According to r²SCAN+D3(BJ), Hf2PtSe3Te3 (space group Cm) (-3% uniaxial strain along [010]) has a lowest Γ-point phonon frequency excluding acoustic modes (imaginary reported as negative) of 41.12 1/cm. According to DFT-PBEsol, YIn<sub>2</sub>BiSeS<sub>3</sub> (space group Pm) has a lowest Γ-point phonon frequency excluding acoustic modes (imaginary reported as negative) of 39.13 1/cm. According to mBEEF, SnGe3C2 (space group Cm) has a calculated band-gap energy of 0.00 eV. According to hybrid DFT (HSE06), SrLi<sub>2</sub>SiTe<sub>4</sub> (space group I-42m) (under biaxial strain of +2.4% in the (001) plane) has a calculated minimum direct energy gap of 1.346 eV, a strain energy per atom of 4.845 meV/atom and an average in-plane stress (σ<sub>xx</sub> + σ<sub>yy</sub>)/2 (tensile > 0) of 1.055 GPa. According to BEEF-vdW, MgTaN2 (space group R-3m) has a near-Fermi-level density of states (DOS, window half-width ≈ 0.2 eV) of 0.269 states/eV per atom and a mean Fermi velocity ⟨v<sub>F</sub>⟩ of 6.503 10⁵ m/s. According to DFT-PBEsol, Y<sub>2</sub>Sc<sub>2</sub>AlN<sub>5</sub> (space group R-3m) has a C44 of 127.4 GPa, a Voigt-Reuss-Hill Poisson ratio ν<sub>VRH</sub> of 0.236, a longitudinal wave velocity of the polycrystalline aggregate of 8.433 km/s, a transverse wave speed c<sub>T</sub> in a polycrystalline solid of 4.957 km/s and a θ<sub>D</sub> from elastic constants of 718.0 K. According to DFT (r2SCAN), BaCa<sub>2</sub>O<sub>3</sub> (space group Immm) (remark: without LO-TO splitting) has a highest-frequency Γ mode without LO–TO splitting of 397 1/cm. According to DFT-PBEsol, BAlNAs (space group R3m) has a lowest Γ-point phonon frequency excluding acoustic modes (imaginary reported as negative) of 19.19 1/cm. At the B3PW91 level, CaMg2P2 (space group P-3m1) (remark: without LO-TO splitting) shows a highest-frequency Γ mode without LO–TO splitting of 324 1/cm. According to hybrid DFT (HSE06), InCrO<sub>2</sub> (space group R-3m) (under biaxial strain of +1% in the (11-20) plane) has a largest on-site spin moment of 2.642 μB, a strain energy per atom of 2.996 meV/atom and an average in-plane stress (σ<sub>xx</sub> + σ<sub>yy</sub>)/2 (tensile > 0) of 3.715 GPa. At the hybrid DFT (HSE06) level, AgMnAlTe<sub>3</sub> (space group P1) shows a calculated band-gap energy of 1.66 eV. According to r²SCAN50, Mg<sub>3</sub>N<sub>2</sub> (space group P6<sub>3</sub>/mmc) has a calculated band-gap energy of 5.30 eV. Measurements on Mg3N2 (anti-bixbyite, Ia-3) find a band gap of 2.8 eV. At the BLYP level, Cu<sub>3</sub>Se<sub>2</sub> (space group R32) (remark: doubtful: it includes the strain energy of another functional's geometry) shows a ΔH<sub>f</sub> of -0.05 eV atom⁻¹. In experiments on Cu3Se2 (P-421m), the formation enthalpy is -0.205 eV/atom (powder, 298.15 K, calorimetry). According to DD-RSH-CAM, SrAsH (space group P2<sub>1</sub>/m) (under biaxial strain of -0.8% in the (010) plane) has a calculated band-gap energy of 1.42 eV. At the hybrid DFT (HSE06) level, AgAlS2 (space group P3m1) shows a volume per atom of 18.4 Å3/atom. Experimentally, it has a volume of 18.14 Å³/atom (diffraction). At the DFT (r2SCAN) level, Cd<sub>2</sub>YAsO<sub>6</sub> (space group R3) shows a static dielectric constant κ of 19.6. At the DFT (r2SCAN) level, Ba<sub>3</sub>CaSbTe<sub>2</sub>Cl (space group Immm) shows an electron band mass of 0.40 m_e. According to SevenNet-0 (machine-learned potential), PdPt<sub>2</sub>Bi<sub>2</sub> (space group R-3m) (under biaxial strain of +1% in the (0001) plane) has a volume per atom of 22.3 Å3/atom. At the DFT-PBEsol level, RuRh<sub>2</sub>Zn (space group P4/mmm) shows a near-Fermi-level density of states (DOS, window half-width ≈ 0.2 eV) of 0.664 states/eV per atom, a mean Fermi velocity ⟨v<sub>F</sub>⟩ of 4.555 10⁵ m/s, a VRH shear modulus G of 134.4 GPa, an aggregate Young's modulus Y (VRH) of 341.0 GPa, a C11 of 484.0 GPa and a C12 of 99.68 GPa. According to SevenNet-l3i5+D3(BJ) (machine-learned potential), BeZnGe<sub>2</sub>As<sub>4</sub> (space group I-4) (-0.5% axial strain in the [110] direction) has a lowest Γ-point phonon frequency excluding acoustic modes (imaginary reported as negative) of 70.44 1/cm. At the HSE06+D3(BJ) level, Zr<sub>3</sub>S<sub>3</sub>Se<sub>2</sub>Te (space group P3m1) (under biaxial strain of -1.6% in the (0001) plane) shows a calculated band-gap energy of 0.00 eV. According to PET-MAD-S 1.6 (machine-learned potential), NbWRhAl (space group P4mm) has a lowest Γ-point phonon frequency excluding acoustic modes (imaginary reported as negative) of 118.8 1/cm. At the DFT (r2SCAN) level, GeSi<sub>4</sub>C (space group Imm2) shows a ΔH<sub>f</sub> of 0.29 eV atom⁻¹. At the r²SCAN+D3(BJ) level, SiF4 (space group I-43m) (remark: without LO-TO splitting) shows a highest-frequency Γ mode without LO–TO splitting of 972 1/cm. According to optPBE-vdW, NbPt<sub>2</sub>Se<sub>4</sub>Te<sub>2</sub> (space group C2/m) has a near-Fermi-level density of states (DOS, window half-width ≈ 0.2 eV) of 0.822 states/eV per atom. At the PET-OMAD-S (machine-learned potential) level, IrBiS (space group Pca2<sub>1</sub>) shows a VRH shear modulus G of 80.37 GPa, an aggregate Young's modulus Y (VRH) of 202.6 GPa, a Voigt-Reuss-Hill Poisson ratio ν<sub>VRH</sub> of 0.260, a longitudinal wave velocity of the polycrystalline aggregate of 4.466 km/s, a transverse wave speed c<sub>T</sub> in a polycrystalline solid of 2.542 km/s and a θ<sub>D</sub> from elastic constants of 313.7 K. According to rev-vdW-DF2, ordered Ir<sub>2</sub>Ge<sub>0.5</sub>Si<sub>0.5</sub> (space group P4/mmm) has a ΔH<sub>f</sub> of -0.19 eV atom⁻¹. According to PBE0, Mg<sub>2</sub>SnSiN<sub>4</sub> (space group I-42m) has a calculated band-gap energy of 3.39 eV. At the BLYP level, L12 CrPd<sub>3</sub> (space group Pm-3m) (remark: not the ground state) shows a near-Fermi-level density of states (DOS, window half-width ≈ 0.2 eV) of 1.608 states/eV per atom, a mean Fermi velocity ⟨v<sub>F</sub>⟩ of 2.386 10⁵ m/s, a DOS spin polarization near E<sub>F</sub> of 51.36 % and a largest on-site spin moment of 3.112 μB. At the rev-vdW-DF2 level, In<sub>2</sub>SeCl<sub>4</sub> (space group I4/mmm) shows a calculated band-gap energy of 1.18 eV. According to DFT-PBEsol, Na<sub>2</sub>CdGeSe<sub>3</sub>S (space group Cm) has a static dielectric constant κ of 14.5. At the HSE06+D3(BJ) level, Ag<sub>3</sub>AuTeSe (space group Cm) (remark: doubtful: it includes the strain energy of another functional's geometry) shows a mixing energy relative to Ag<sub>4</sub>TeSe and Au<sub>4</sub>TeSe in the P4mm structure of -19.06 meV/atom.